Simulation summary

| formula | symmetry | system | observed | theory | remark | result |
|---|---|---|---|---|---|---|
| In3Ga5Te3Se5 | P3m1 | (0001) biaxial strain, ε = +1.5% | - | PBE+D3(BJ) | - | volume 29 Å^3/atom |
| MnP-type FeP | Pnma | -2% biaxial strain in the (001) plane | - | PBEsol | not the ground state | first-shell Fe bond distance (max.) 2.301 Å; (001) out-of-plane strain 1.473 % |
| alpha-Si3N4 | - | (0001) biaxial strain, ε = -2% | Si3N4 (amorphous): electron mass = 0.5 m_e (film, approximate value) | PBEsol | - | conduction-band effective mass 0.69 m_0 |
| cubic Mg2Sn | - | - | band gap = 0.35 eV (an indirect gap, extrapolated to 0 K) | r²SCAN | - | calculated Eg 0.2 eV |
| CdZn3Se4 | P3m1 | - | CdZn3Se4 (alloy, F-43m): band gap = 2.46 eV (film, 15 K, photoluminescence) | HSE06@PBE | - | calculated smallest direct gap 1.831 eV |
| LaAl2BO6 | R32 | - | - | PBE | - | calculated smallest direct gap 3.084 eV |
| DyFe6Sn4Ge2 | P6/mmm | - | - | PBE | - | heat of formation -0.2 eV atom⁻¹ |
| NaNdS2 | R-3m | - | - | PBE | without LO-TO splitting | highest phonon wavenumber at q = 0 (without LO–TO splitting) 243 cm⁻¹ |
| AlBN2 | P-6m2 | - | - | PBE+D3(BJ) | doubtful | length of lattice vector c 6.827 Å |
| Hf3N4 | I-43d | - | - | PET-MAD-S 1.6+D3(BJ) (machine-learned potential) | - | heat of formation -1.7 eV atom⁻¹ |
| InGa3Se4 | P3m1 | - | - | PBEsol+D3 | - | heat of formation -0.5 eV atom⁻¹ |
| VPtS4 | P2/m | under an applied pressure of 1 GPa | - | LDA | - | net magnetization 0.2 μ_B/atom |
| corundum-type Ti2O3 | R-3c | uniaxial [11-20] strain of +1% | unstrained Ti2O3 (R-3c): volume = 10.53 Å³/atom (diffraction) | GFN1-xTB (tight binding) | - | volume 10 Å^3/atom |
| YNbO4 | Cmmm | under an applied pressure of 5 GPa | YNbO4 (C2/c) at ambient pressure: volume = 12.22 Å³/atom (diffraction) | PET-OMAD-S (machine-learned potential) | - | volume 13 Å^3/atom |
| Ti2PtNiSi2 | P21/m | +3.38% shear strain between [100] and [010] | - | PBEsol | - | E(ε) − E(0) 6.412 meV per atom; stress in shear 4.396 GPa |
| RbSrLaWO6 | F-43m | - | - | r²SCAN | doubtful | hole conductivity effective mass (directional harmonic mean) 2.102 m_0 |
| Ag2Cu3NiSn2 | Pm | - | - | PET-OMat-S (machine-learned potential) | - | heat of formation 0.0 eV atom⁻¹ |
| VReS2Te2 | P-6m2 | under an applied pressure of 1 GPa | - | LDA | doubtful: the smearing may have much effect on the result | DOS within ~0.2 eV of EF 1.019 states/eV per atom; largest local spin magnetic moment μ_spin 0.000 Bohr magnetons |
| GeC | R-3m | under an applied pressure of 4.5 GPa | - | PBE+D3(BJ) | - | conduction-band effective mass 0.24 m_0 |
| IrNiSi2 | Pm | - | - | PBEsol | - | DOS within ~0.4 eV of EF 0.285 states/eV per atom |
| Ga3Al3P5As | Pmm2 | - | - | PET-MAD-S 1.6 (machine-learned potential) | - | compression modulus 76 GPa |
| Sr3SnTi2O9 | P4/mmm | - | - | LAK | doubtful: it includes the strain energy of another functional's geometry | heat of formation -3.2 eV atom⁻¹ |
| PbSiO3 | Pm-3m | +1.6% biaxial strain in the (111) plane, other dimensions held | - | WC | - | conduction-band effective mass 0.27 m_0 |
| SnS | Fm-3m | cell parameters taken from PbS | unstrained SnS (Pnma): shear modulus = 14.5 GPa (ultrasonic pulse echo), Young's modulus = 39.6 GPa (ultrasonic pulse echo) | PBEsol | - | isotropic shear modulus μ (Hill approximation) 29.60 GPa; Young's modulus E in the Hill approximation 72.52 GPa; C11 107.8 GPa; C12 12.05 GPa; C44 21.23 GPa |